OFR2 run on rhombohedral Bi1 Cu3 In1 Sn1 (R3) finished: computed electronic band gap = 0.00 eV
DFT (PBEsol) run on orthorhombic Co1 Nb2 Ru3 (Cmmm) finished: computed electronic band gap = 0.00 eV
DFT (PBEsol) run on triclinic B1 Ga1 In2 N1 P3 (P1), +1% biaxial strain in the (010) plane finished: computed electronic band gap = 0.20 eV
DFT (PBEsol) run on tetragonal Na4 O5 S1 (I4) finished: computed electronic band gap = 1.82 eV
hybrid DFT (HSE06) run on PbCdF4 (P4/mmm), at 20 GPa finished: computed electronic band gap = 4.58 eV
SCAN+rVV10 run on rhombohedral Hf3 In2 (R3̄m), at 2 GPa finished: computed electronic band gap = 0.00 eV
hybrid DFT (HSE06) run on In2Al4N3As3 (P3m1), +4.5% shear strain between [0001] and [1-100] finished: computed electronic band gap = 0.00 eV
hybrid DFT (HSE06) run on tetragonal Hf1 O4 Sn1 (P4̄m2), at 6 GPa finished: computed electronic band gap = 3.45 eV
HSEsol run on tetragonal Ca1 Co1 Ge2 Ni1 (I4̄m2), -2% biaxial strain in the (001) plane finished: computed electronic band gap = 0.00 eV
mTASK run on CdI2-type nickel dioxide finished: computed electronic band gap = 1.77 eV
hybrid DFT (HSE06) run on C10O10Mn2 (C2/c), on the lattice of C10O10Tc2 finished: computed electronic band gap = 3.79 eV
hybrid DFT (HSE06) run on CrRu2Rh6 (C2/m), -1.2% biaxial strain in the (001) plane finished: computed electronic band gap = 0.00 eV
DFT (r2SCAN) run on Ru9Ni (P-6m2), -2.4% biaxial strain in the (0001) plane finished: computed electronic band gap = 0.00 eV
DFT (PBEsol) run on Sr2TiSnO6 (Pmm2) finished: computed electronic band gap = 2.31 eV
HSE12 run on orthorhombic lanthanum ferrite (Imma) finished: computed electronic band gap = 4.50 eV
DFT (PBEsol) run on orthorhombic Ba1 Pt2 Si1 (Pmmn), on the lattice of BaCo2Si finished: computed electronic band gap = 0.00 eV
r²SCAN+D3(BJ) run on monoclinic C₄H₄I₂ZnN₂ (C2/c), on the lattice of C4H4I2HgN2 finished: computed electronic band gap = 1.84 eV
HISS run on delafossite PtCoO₂, +2.25% shear strain between [1-100] and [0001] finished: computed electronic band gap = 0.00 eV [experimental value: unstrained PtCoO2 (delafossite 3R, R-3m): band gap 0 eV (metallic, no gap)]
DFT (PBEsol) run on cubic C6 Fe1 Mn1 N6 Rb2 (Fm3̄m), -1% uniaxial strain along [111] finished: computed electronic band gap = 0.00 eV
DFT (PBEsol) run on monoclinic Au1 Cu3 La4 Rh2 (Cm) finished: computed electronic band gap = 0.00 eV
DFT (PBEsol) run on tetragonal Al2 Cu1 N1 Se2 (I4̄m2) finished: computed electronic band gap = 0.00 eV
evGW@r²SCAN run on Mo3WO12 (Cm), +3% biaxial strain in the (001) plane finished: computed electronic band gap = 4.30 eV
DSH run on C2H9N4Te4P (Cc), at 2.5 GPa finished: computed electronic band gap = 2.14 eV
DFT (PBEsol) run on stannite Cu2HgSiTe4 (I-42m) (remark: doubtful: the gap is so narrow that the bands may be crossed or inverted) finished: computed electronic band gap = 0.08 eV
DFT (PBEsol) run on tetragonal Co2 Ga2 Ir1 Mn2 Pd1 (P4̄m2), +2.4% biaxial strain in the (001) plane, other dimensions held finished: computed electronic band gap = 0.00 eV
hybrid DFT (HSE06) run on tetragonal O4 Pb2 Ti1 (I4/mmm), on the lattice of Ca2TiO4 finished: computed electronic band gap = 1.98 eV
hybrid DFT (HSE06) run on tetragonal Ag1 Fe2 Ga3 (P4/mmm), on the lattice of Fe2AgAl3 finished: computed electronic band gap = 0.00 eV
evGW@r²SCAN run on orthorhombic I4 K3 Rb1 (Cmmm) finished: computed electronic band gap = 6.98 eV
DFT (r2SCAN) run on La4Li4SiGe3 (C2), on the lattice of La4Zn4SiGe3 finished: computed electronic band gap = 0.00 eV
DFT (r2SCAN) run on rhombohedral Ca1 O6 Pb2 Ru1 (R3), R3 order with 43% unlike pairs finished: computed electronic band gap = 0.00 eV
DFT (PBEsol) run on MnAu7 (Fm-3m), on the lattice of MnRh7 finished: computed electronic band gap = 0.00 eV
M05-2X run on PbHg4Se5 (I-4m2) finished: computed electronic band gap = 2.52 eV